DFT results

Q: What does DFT-r2SCAN give for Zn3InAlO6 [R3m]?
A: The bulk modulus is 171 GPa.

Task: estimate the PBEsol, with HSE06's band energies result for zinc metagermanate ilmenite.
Answer: acoustic phonons' share of the electrons' resistance, to the nearest 5% 0.00 %, momentum relaxation time of electrons 41 fs, electron mobility from full matrix elements, along the best axis 290 cm²/(V s), size of the Seebeck coefficient with 10¹⁸ electrons per cm³, by that model 280 μV/K, electrons' density-of-states mass on HSE06's bands 0.27 mₑ and electron mobility in the basal plane, where the crystal is tetragonal, trigonal or hexagonal 290 cm²/(V s)

Task: estimate the DFT-r2SCAN result for Cd4BeTe5 [I-4].
Answer: lattice thermal conductivity in its best direction at 300 K by the Boltzmann equation in r2SCAN 4.05 W/(m K) and rise in the lattice thermal conductivity in r2SCAN at 300 K with one isotope of each element 1.2 %

Task: estimate the DFT-r2SCAN result for the SrPtCd(112) surface [Pnma].
Answer: work function 3.26 eV

Q: What does r2SCAN+rVV10 give for orthorhombic bismuth manganese trioxide?
A: The shear modulus is 57 GPa and the Young's modulus is 154 GPa.

Task: estimate the r2SCAN+rVV10 result for HfZn [Pm-3m].
Answer: net moment 0.00 μB per atom

Task: estimate the DFT-r2SCAN result for Rh8Ir [I4/mmm].
Answer: coherence length without defects in r2SCAN 1071 nm, London penetration depth without defects in r2SCAN 28 nm, product of λ and the phonons' mean square energy in r2SCAN 196 meV² and logarithmic mean energy of the phonons that couple 20.9 meV

Task: estimate the Boltzmann equation in r2SCAN+U result for MnTi2O6 [C2/m].
Answer: share of the lattice thermal conductivity that is tunnelling between modes at 300 K by the Boltzmann equation in r2SCAN+U 4.36 % and mean width of the phonons, as a share of their frequency, at 300 K by the Boltzmann equation in r2SCAN+U 1.63 %

Task: estimate the r2SCAN+rVV10 result for Li2B2S5 [Cmcm].
Answer: net moment 0.00 μB per atom

Task: estimate the r2SCAN+rVV10, averaged at 300 K result for Sn5O6 [P2_1/c].
Answer: mean hole mass 0.81 mₑ

Task: estimate the DFT-HSE06 result for Ag2HgSnTe4 [I-4].
Answer: computed least direct gap 0.50 eV

Task: estimate the r2SCAN, with independent particles result for SrPd3Bi2 [C2/m].
Answer: film's extinction coefficient k at 193 nm 1.76, film's refractive index n at 193 nm 1.47 and thickness for an optical density of 3 at 193 nm 62 nm

Task: estimate the DFT-r2SCAN result for Y4ThN5 [C2/m].
Answer: net moment 0.00 μB per atom

Task: estimate the Boltzmann equation in the hybrid HSE06 result for Mg2HgSe3 [Cc] (temperature: 300).
Answer: mean lattice thermal conductivity at 300 K by the Boltzmann equation in HSE06 1.84 W/(m K), lattice thermal conductivity in its worst direction at 300 K by the Boltzmann equation in HSE06 1.58 W/(m K), ratio of the best direction's lattice thermal conductivity to the worst's at 300 K by the Boltzmann equation in HSE06 1.33 and mean width of the phonons, as a share of their frequency, at 300 K by the Boltzmann equation in HSE06 2.23 %

Task: estimate the r2SCAN, from the optical spectrum result for NiCu7 [Fm-3m].
Answer: plasma energy of the free electrons 6.33 eV

Task: estimate the DFT-r2SCAN result for BaAg4Se3 [Cmcm] (temperature: 600, carriers: holes, doping: 19).
Answer: ratio of the best axis's peak power factor with holes at 600 K by AMSET to the worst axis's at that doping 9.7, peak figure of merit with holes at 600 K for an assumed lattice 0.18, holes' deformation potential 2.7 eV and electronic permittivity, as AMSET was given it 9.7

Q: What does DFT-r2SCAN give for CaCuGe [P-6m2]?
A: The shear modulus is 31 GPa and the Young's modulus is 80 GPa.

Q: What does DFT-r2SCAN give for Zr6N5 [C2/m]?
A: The bulk modulus is 226 GPa.

Task: estimate the DFT-r2SCAN result for YAu2Zn9 [I4_1/amd].
Answer: volume 16.0 Å³ per atom

Task: estimate the r2SCAN+rVV10 result for bismuth orthoniobate [Pbcn].
Answer: energy of formation -2.33 eV per atom

Q: What does r2SCAN+U give for Ca2NiWO6 [Fm-3m]?
A: The volume is 11.8 Å³ per atom.
Measurements on Ca2NiWO6 (P21/c) find a volume of 11.50 Å³/atom (diffraction).

Task: estimate the Meep, on r2SCAN+rVV10 result for gray arsenic.
Answer: wire-grid extinction ratio at 248 nm 26.8 dB and wire-grid transmittance at 248 nm 53 %

Task: estimate the DFT-r2SCAN result for AgZnMn4Se8 [F-43m].
Answer: free path beyond which half of the heat is carried at 300 K by the Boltzmann equation in r2SCAN 50.6 nm and share of the heat-carrying phonons' scattering that is by four-phonon collisions at 300 K by the Boltzmann equation in r2SCAN 9.3 %

Task: estimate the r2SCAN+U with independent particles and r2SCAN+U's gap result for Ca3Cr2O7 [Cmc2_1].
Answer: spread of the onset of absorption between polarisations 0.18 eV, electronic permittivity by independent particles 7.12 and absorption coefficient at 589 nm 13.99 per μm